Crystal & Space group & Case & Method & Remark & Result & experimental value \\
\hline
marcasite CrSb2 & - & - & LDA & not the ground state & density of states within about 0.2 eV of the Fermi energy 0.585 states/eV per atom; electron spin polarization in an energy window around E_F -91.37 %; largest atomic spin magnetic moment 2.133 μB & ordered moment = 1.94 μB (for Cr, by neutron diffraction) \\
BaFeO3 & Pm-3m & +1.5% shear strain between [001] and [110] & WC & - & density of states within about 0.2 eV of the Fermi energy 0.215 states/eV per atom; electron spin polarization in an energy window around E_F -14.81 %; largest atomic spin magnetic moment 2.918 μB; E_strained − E_unstrained 1.046 meV/atom; shearing stress 1.865 GPa & - \\
MoSi2Ti & Pmm2, #25 & - & r2SCAN & - & density of states within about 0.2 eV of the Fermi energy 0.426 states/eV per atom; avg. Fermi velocity v_F 5.633 10⁵ m/s & - \\
BiFeO3 & Pm-3m, #221 & - & PBEsol & - & density of states within about 0.2 eV of the Fermi energy 0.515 states/eV per atom; electron spin polarization in an energy window around E_F -60.35 %; largest atomic spin magnetic moment 2.478 μB & BiFeO3 (R3c): ordered moment = 3.8 μB (for Fe, approximate) \\
Ag2Li & P-62m, #189 & -3.6% uniaxial strain along [1-100], other dimensions held & PBE & doubtful: the k-mesh, or the interpolation on it, may be too coarse & density of states within about 0.2 eV of the Fermi energy 0.250 states/eV per atom & - \\
MoN2W & P6_3/mmc, #194 & +1.5% biaxial strain in the (0001) plane, other dimensions held & PBEsol & - & density of states within about 0.2 eV of the Fermi energy 0.380 states/eV per atom & - \\
WPI & P-6m2 & - & PBE & - & density of states within about 0.2 eV of the Fermi energy 0.524 states/eV per atom & - \\
NbReS4 & P-6m2, #187 & at 2 GPa & rev-vdW-DF2 & - & density of states within about 0.2 eV of the Fermi energy 0.770 states/eV per atom & - \\
AlCrHfN3 & I4mm, #107 & - & BLYP & - & density of states within about 0.2 eV of the Fermi energy 0.224 states/eV per atom; electron spin polarization in an energy window around E_F -16.10 %; largest atomic spin magnetic moment 2.450 μB & - \\
GaSbTi & Fdd2, #43 & +2.4% biaxial strain in the (010) plane & PBEsol & - & density of states within about 0.2 eV of the Fermi energy 0.379 states/eV per atom; E_strained − E_unstrained 10.79 meV/atom; mean biaxial stress (tension positive) 4.371 GPa & - \\
C2SiTa & P3m1, #156 & -1% biaxial strain in the (0001) plane & PBE & - & density of states within about 0.2 eV of the Fermi energy 0.228 states/eV per atom & - \\
Cd2Ag3In3 & P-6m2 & - & TPSS & - & density of states within about 0.2 eV of the Fermi energy 0.309 states/eV per atom & - \\
FePtPd2 & Fm-3m & at 8 GPa & WC & - & density of states within about 0.2 eV of the Fermi energy 0.815 states/eV per atom; avg. Fermi velocity v_F 3.088 10⁵ m/s; electron spin polarization in an energy window around E_F -16.63 %; largest atomic spin magnetic moment 3.085 μB & - \\
AuTi & Pm-3m, #221 & on the lattice of TiFe & PBEsol & - & density of states within about 0.2 eV of the Fermi energy 1.260 states/eV per atom; avg. Fermi velocity v_F 4.004 10⁵ m/s; C11 443.4 GPa; C12 562.5 GPa; C44 156.3 GPa; largest atomic spin magnetic moment 0.000 μB & AuTi (Pmma): ordered moment = 0.15 μB (for Ti, at 2 K, by neutron diffraction, on a polycrystal) \\
AsAuSi & F-43m, #216 & on the lattice of NiSiAs & r2SCAN & doubtful & density of states within about 0.2 eV of the Fermi energy 0.109 states/eV per atom & - \\
ZrAg5Sn2 & Pmm2 & - & vdW-DF-C09 & - & density of states within about 0.2 eV of the Fermi energy 0.440 states/eV per atom & - \\